DFT results

## trigonal GeSi₅ (P3m1, #156), -1% uniaxial strain along [0001]
LDA results
conduction-band effective mass: 0.27 m0

## tetragonal ordered Hf₀.₅Zr₀.₅N (P4/mmm, #123), -1.5% uniaxial strain along [110]
SevenNet-l3i5 (machine-learned potential) results
volume: 12 Å³ per atom

## trigonal Ga₅AlN₆ (P3m1, #156), +0.5% uniaxial strain along [11-20]
PBE0@PBE results
calculated VBM–CBM gap: 4.1 eV

## Hf2CoPt3Si4 (P-4m2), +3% biaxial strain in the (001) plane
MACE-MPA-0 (machine-learned potential) results
volume: 16 Å³ per atom

## trigonal GaB₅N₅As (P3m1, #156), on the lattice of GaB5N5P
r²SCAN results
DOS within ~0.4 eV of E_F: 0.272 states/eV per atom

## AgAlTe2 (I-42d)
PBE results
remark: doubtful
average high-frequency dielectric constant: 8.854
directionally averaged long-wavelength refractive index: 2.976

## triclinic sodium manganese(III) oxide (P-1, #2)
PBEsol results
longest Na bond length in the first coordination shell: 2.407 angstrom

## tetragonal ordered ZnS₀.₄Se₀.₆ (I-4m2, #119), +1% biaxial strain in the (100) plane
PBE results
conduction-band effective mass: 0.12 m0

## monoclinic ordered AlP₀.₅As₀.₅ (Pm, #6), -0.8% uniaxial strain along [010]
GFN1-xTB (tight binding) results
strain energy per atom: 0.400 meV atom⁻¹
stress along the uniaxial loading direction (positive for tension): -0.755 GPa

## tetragonal Pb₂FeSnO₆ (P4/mmm, #123)
r²SCAN results
net magnetization: 0.4 μ_B/atom

## rhombohedral ditantalum carbide (R-3m, #166)
PBEsol results
volume: 14 Å³ per atom
measured: Ta2C (P-3m1): volume 13.77 Å³/atom (293 K, diffraction)

## CdZnW2O8 (P2), +3% uniaxial strain along [010]
CHGNet 0.3.0 (machine-learned potential) results
strain energy per atom: 2.358 meV atom⁻¹
stress along the uniaxial loading direction (positive for tension): 1.902 GPa